| Formula | Symmetry | System | Method | Remark | Result | expt. |
|---|---|---|---|---|---|---|
| orthorhombic SiSe2 | - | -0.75% biaxial strain in the (001) plane | rev-vdW-DF2 | - | lowest q = 0 optical phonon frequency ν_opt (minus sign if imaginary) 57.43 cm-1 | - |
| InAl3P2As2 | #6 | - | PBE+D3(BJ) | - | hole eff. mass (directional harmonic avg.) 0.227 m₀ | - |
| ordered Sn0.5Ge0.5O2 | #216 | - | LAK | - | formation energy from the elements -1.58 eV per atom | - |
| Ni2VSi | Pmm2 | - | RPBE | - | N(E) within ~0.2 eV of EF 0.748 states/eV per atom; ⟨vF⟩ 2.618 10⁵ m/s | - |
| SnSiGe | #8 | - | DFT-PBE | - | distance from germanium to the closest atom in its first coordination shell 2.428 Å; first-shell Ge bond distance (max.) 2.686 Å | - |
| w-BN | #186 | +3% uniaxial strain along [11-20] | DFT-PBE | - | computed band gap 5.17 eV | unstrained BN (hexagonal, P63/mmc): band gap = 6.0 eV (direct) |
| CdZn5S5Se | #156 | - | MACE-MPA-0 (machine-learned potential) | without LO-TO splitting | top zone-centre optical mode 313 cm-1 | - |
| hcp Al | P63/mmc | - | DFT-PBE | - | N(E) within ~0.2 eV of EF 0.420 states/eV per atom; ⟨vF⟩ 14.66 10⁵ m/s | - |
| KLiTaNbO6 | #5 | on the lattice of LiAgTaNbO6 | WC | - | hole eff. mass (directional harmonic avg.) 1.798 m₀ | - |
| Li6O2ClBr | P4/mmm | +3.6% uniaxial strain along [001] | DFT-PBE | - | lowest q = 0 optical phonon frequency ν_opt (minus sign if imaginary) 104.4 cm-1; average electronic part of the relative permittivity 3.367; long-wavelength refractive index n∞ averaged over polarisation directions 1.835; double refraction (ne − no) 0.008 | - |
| ZnTiPt2 | #225 | - | PET-OMAD-S (machine-learned potential) | - | formation energy from the elements -0.73 eV per atom | - |
| Rb2WHgF6 | #225 | - | DFT-PBEsol | - | computed band gap 0.00 eV | - |
| GeSb2Te4 | - | isolated sheet | DFT-PBEsol | doubtful | ionization energy 4.55 eV | - |
| InGaAlP3 | #8 | -1.5% uniaxial strain along [010] | DFT-PBE | - | hole eff. mass (directional harmonic avg.) 0.247 m₀; ΔE vs. the undeformed cell 1.825 meV atom⁻¹; uniaxial stress (tension positive) -1.711 GPa | - |
| FeNbO4 | #65 | +1% biaxial strain in the (001) plane | DFT-PBEsol | not the ground state | net spin moment 0.82 μB/atom | - |
| Co2FeIn | #225 | on the lattice of Co2FeAl | DFT-PBEsol | - | computed band gap 0.00 eV | - |
| Ga2PAs | F-43m | - | DFT-PBEsol | - | E − E(P-4m2 ordering) 1.711 meV atom⁻¹ | - |
| Pd2CoNi | #156 | - | DFT-PBEsol | - | net spin moment 0.81 μB/atom | - |
| ordered Sn0.5Si0.5O2 | #216 | - | PW91 | - | formation energy from the elements -1.98 eV per atom | - |
| Co3Fe | P4/mmm | on the lattice of Pt3Fe | DFT-PBE | - | computed band gap 0.00 eV | - |
| BiSbTe3 | - | isolated sheet, +1.5% uniaxial strain in its plane, at right angles to a shortest lattice vector | HSE06@PBE | - | computed band gap 1.12 eV | - |
| K5CuSb2 | #166 | -2.4% biaxial strain in the (0001) plane | DFT-PBEsol | - | a 5.749 Å; lattice constant c 27.99 Å; ρ_calc 3.126 g/cc; avg. NN distance rNN 3.087 Å; distance from copper to the closest atom in its first coordination shell 2.469 Å; first-shell Cu bond distance (max.) 2.469 Å | - |
| CuSe | P4/nmm | - | r²SCAN+D3(BJ) | - | N(E) within ~0.2 eV of EF 0.685 states/eV per atom; ⟨vF⟩ 4.648 10⁵ m/s | - |
| Y3Fe4Co9B2 | #191 | - | DFT-PBE | - | formation energy from the elements -0.26 eV per atom | - |
| L12 TiPt3 | #221 | - | DFT-PBEsol | - | cell volume per atom 14.8 Å³/atom | volume = 14.80 Å³/atom (diffraction) |
| CuNiF4 | #65 | -1.5% uniaxial strain along [100] | DFT-PBE | doubtful | N(E) within ~0.2 eV of EF 0.576 states/eV per atom; spin polarisation in the vicinity of the Fermi level 93.59 %; largest on-site spin moment 1.552 μ_B; ΔE vs. the undeformed cell 1.442 meV atom⁻¹; uniaxial stress (tension positive) -2.388 GPa | - |
| FeSe2 | #164 | - | revTPSS | not the ground state | net spin moment 0.49 μB/atom | - |
| full-Heusler MnCo2Si | - | at 5 GPa | MACE-MPA-0 (machine-learned potential) | - | cell volume per atom 10.7 Å³/atom | MnCo2Si (Fm-3m) at ambient pressure: volume = 11.09 Å³/atom (diffraction) |
| ZrTi3Si2Ge2 | #47 | - | DFT-PBEsol | - | cell volume per atom 15.8 Å³/atom | - |
| NaCl-type SrSe | - | +2% biaxial strain in the (001) plane | DFT-PBEsol | - | static relative permittivity 12.4 | unstrained SrSe (Fm-3m): static permittivity = 8.5 |
| ordered Mg0.5Zn0.5O | #156 | +0.5% biaxial strain in the (0001) plane | PW91 | - | cell volume per atom 12.4 Å³/atom | - |
| Li3Ga | Fm-3m | -1% uniaxial strain along [111] | rev-vdW-DF2 | - | N(E) within ~0.2 eV of EF 0.399 states/eV per atom; ⟨vF⟩ 8.067 10⁵ m/s | - |